Simulation summary

r2SCAN meta-GGA predicts that neutral v_Ga (site 1 of 2) in Ga2AlN3 (C2221, #20) (supercell of 48 atoms) has an average outward displacement of the defect's nearest neighbors of 0.176 Å and a maximum atomic displacement in the host lattice of 0.180 Å.

BLYP predicts that Hg_Zn in YRuZn2 (I4/mmm, #139) (1 in every 16 substituted) has a N(E) within ~0.4 eV of E_F of 0.378 states/eV per atom.

BEEF-vdW gives neutral v_Mn in MnRhAsO (P4/nmm, #129) (supercell of 32 atoms) a N(E) within ~0.4 eV of E_F of 0.247 states/eV per atom, a spin polarisation in the vicinity of the Fermi level of 25.97 %, a total spin moment m_s of the cell of 5.375 μB and a highest spin moment of any atom of 4.239 μB.

r2SCAN+SOC predicts that Be substituting for Sn in RuSn2 (I4/mcm) (1 in 16) (remark: doubtful: it includes the strain energy of another functional's geometry) has a ΔE_sub of 1.17 eV.

DD-RSH-CAM predicts that Mg3Cd3SSe5 (Cm, #8) has a computed widest gap in the density of states around E_F of 3.190 eV and a computed HOMO-LUMO gap of 3.190 eV.

rVV10 predicts that CaTlBr3 (P21/m) has a volume of 34.0 Å³/atom.

r2SCAN meta-GGA gives the RbAuTe (11-20) surface (P63/mmc, #194) (7.0 Å thick) a CBM depth below vacuum of 2.64 eV.

SevenNet-l3i5 (machine-learned potential) predicts that the (001) surface of TiNiP (Pnma) (13.7 Å film) has a γ_surf of 1.74 J/m2.

r2SCAN meta-GGA gives Li2RhAl (F-43m, #216) an a-axis lattice constant of 5.957 Å, a mass per unit volume of 4.518 g/cm^3, a nearest-neighbor distance averaged over all atoms of 2.579 Å and a mean interatomic distance between aluminum and its 8 nearest neighbouring atoms of 2.579 Å. In the lab, Li2RhAl (F-43m) shows a = 6.011 Å (diffraction).

PBEsol+DMFT predicts that Ti5MoMn6 (Immm, #71) has a computed band-gap energy of 0.00 eV.

HSE06 hybrid DFT gives the (110) surface of AgSbTe2 (Fd-3m) (9.0 Å film) an E_vac − E_F of 4.54 eV.

rev-vdW-DF2 gives the Pb4CdS5 (1 0 0) surface (Immm, #71) (4.1 Å thick) (remark: doubtful: it includes the strain energy of another functional's geometry) a γ_surf of 0.36 J/m2.

r2SCAN meta-GGA predicts that neutral v_Cu in Cs2RbK2CuSb2 (R-3m, #166) (supercell of 32 atoms) has an average outward displacement of the defect's nearest neighbors of 0.002 Å and a maximum atomic displacement in the host lattice of 0.055 Å.

r2SCAN meta-GGA gives the BaAu3Si (11-20) surface (R3m, #160) (10.1 Å thick) (remark: doubtful: the cells may differ in a second way, such as a distortion that only some of them made, so their differences needn't come from the stated change) an E_vac − E_F of 3.90 eV.

SOGGA gives Mn6N (C2/m, #12) a N(E) within ~0.4 eV of E_F of 1.168 states/eV per atom.

r2SCAN+D3(BJ)-ATM gives Zr4Sn8S11ClSe12 (P3m1) a computed HOMO-LUMO gap of 0.000 eV.